{"formula": "NaYIn₂Cl₆", "sg": "R3", "xc": "DFT (PBEsol)", "elastic tensor component C33 [GPa]": 16.42, "elastic tensor component C44 [GPa]": 7.76, "Voigt-Reuss-Hill Poisson ratio ν_VRH": 0.348, "polycrystalline longitudinal sound velocity [km/s]": 2.784, "polycrystalline shear wave velocity [km/s]": 1.345, "θD from the mean sound velocity [K]": 146.8}
{"formula": "Ta₁₀NiPt", "sg": "C2/m", "xc": "DFT (PBEsol)", "remark": "doubtful: the cell and its end members may not have kept one structure", "alloy formation enthalpy from the Cmmm parent compounds Ta₅Pt and Ta₅Ni [meV atom⁻¹]": -0.193}
{"formula": "CaSnO3", "sg": "Imma", "xc": "HSE06 hybrid DFT", "theoretical Eg (direct) [eV]": 4.017}
{"formula": "Ba₂CaNbO₆", "sg": "C2/m", "case": "-1.5% uniaxial strain along [100]", "xc": "DFT (PBEsol)", "mean atomic volume [Å^3/atom]": 14.9}
{"formula": "Pt3Au2Cu", "sg": "P-3m1", "xc": "DFT (PBEsol)", "elastic tensor component C33 [GPa]": 304.6, "elastic tensor component C44 [GPa]": 33.43, "Voigt-Reuss-Hill Poisson ratio ν_VRH": 0.383, "polycrystalline longitudinal sound velocity [km/s]": 4.004, "polycrystalline shear wave velocity [km/s]": 1.744, "θD from the mean sound velocity [K]": 237.2}
{"formula": "LiBaAs", "sg": "P6₃/mmc", "xc": "evGW0@r2SCAN", "theoretical Eg (direct) [eV]": 1.630}
{"formula": "SrCaLi₂Sn₂", "sg": "P3̄m1", "xc": "PET-OMAD-S (machine-learned potential)", "compression modulus [GPa]": 30}
{"formula": "NaLi₂AcP₂", "sg": "P3̄m1", "case": "-1.5% biaxial strain in the (0001) plane", "xc": "r2SCAN meta-GGA", "strain energy Es [meV atom⁻¹]": 3.665, "avg. in-plane stress (+ = tension) [GPa]": -1.977}
{"formula": "β1-Mg₃Nd", "xc": "HSE06 hybrid DFT", "remark": "doubtful: the run may have ended in a false, metastable or unconverged electronic or spin state", "N(E) within ~0.4 eV of EF [states/eV per atom]": 1.390, "near-EF spin polarization [%]": 56.20, "maximum site-projected spin moment [μB]": 3.727, "experimental value": "ordered moment = 1.3 μB (for Nd, 2 K, neutron diffraction)"}
{"formula": "GeSi₃C₄", "sg": "P4̄m2", "case": "-3% uniaxial strain along [001]", "xc": "r2SCAN meta-GGA", "strain energy Es [meV atom⁻¹]": 9.626, "σ_uniaxial (tensile > 0) [GPa]": -9.334}
{"formula": "InGaTe", "sg": "P3m1", "case": "+1% uniaxial strain along [0001]", "xc": "r2SCAN meta-GGA", "average Poisson strain [%]": -0.428}
{"formula": "Zr₂FeZn₃", "sg": "R3̄m", "xc": "PBEsol+SOC", "N(E) within ~0.4 eV of EF [states/eV per atom]": 0.926, "maximum site-projected spin moment [μB]": 1.694, "largest single-atom μ_orb (magnitude) [μB]": 0.064}